{"compound": "PdRuSi2", "space_group": "Pmc2_1, No. 26", "method": "HISS", "cell volume per atom [Å³/atom]": 13.6}
{"compound": "CdPt2Fe", "space_group": "P4/mmm, No. 123", "method": "DFT-HSE06", "E_form [eV per atom]": -0.52}
{"compound": "SnMgSiO5", "space_group": "Cc, No. 9", "method": "MACE-MPA-0 (machine-learned potential)", "remark": "without LO-TO splitting", "highest-frequency Γ mode without LO–TO splitting [cm⁻¹]": 933}
{"compound": "calcium indate", "space_group": "Fd-3m, No. 227", "method": "DFT-HSE06", "E_form [eV per atom]": -2.09}
{"compound": "Al5P2As2Sb", "space_group": "Imm2, No. 44", "method": "AM05", "remark": "doubtful: it includes the strain energy of another functional's geometry", "E_form [eV per atom]": -0.37}
{"compound": "C2F4", "space_group": "P21/c", "system": "at 4 GPa", "method": "HSE06+D3", "cell length a [angstrom]": 4.243, "lattice constant c [angstrom]": 5.959, "ρ [g/cm^3]": 2.634, "average nearest-neighbor distance [angstrom]": 1.313, "minimum distance from F to its nearest neighbors [angstrom]": 1.314, "largest F–ligand distance in the first coordination shell [angstrom]": 1.315}
{"compound": "SrAs2O6", "space_group": "P-31m", "method": "DFT-PBEsol", "mean high-frequency relative permittivity": 3.535, "direction-averaged n(0)": 1.880, "double refraction (ne − no)": -0.179}
{"compound": "MoYGe", "space_group": "P4/nmm, No. 129", "method": "HISS", "density of states within about 0.2 eV of the Fermi energy [states/eV per atom]": 0.401, "spin polarization around the Fermi energy [%]": -39.59, "largest single-site spin moment (m_max) [μ_B]": 0.216}
{"compound": "CaPb2BrCl5", "space_group": "Cm", "method": "r2SCAN+rVV10", "electron band mass [m_e]": 0.64}
{"compound": "Bi2Sb2SSeTe4", "space_group": "Cm, No. 8", "system": "under uniaxial strain of -1% in the [001] direction", "method": "HSE06+D3(BJ)", "calculated minimum vertical band gap [eV]": 0.837}
{"compound": "mercuric telluride", "space_group": "F-43m, No. 216", "system": "(001) in-plane biaxial strain of +2.4%", "measured": "unstrained HgTe (F-43m): volume 34.01 Å³/atom (diffraction)", "method": "DFT-PBEsol", "cell volume per atom [Å³/atom]": 35.0}
{"compound": "GaRuMg", "space_group": "Pmmm, No. 47", "system": "+2.4% biaxial strain in (100), no Poisson relaxation", "method": "MACE-MPA-0 (machine-learned potential)", "remark": "without LO-TO splitting", "highest-frequency Γ mode without LO–TO splitting [cm⁻¹]": 235}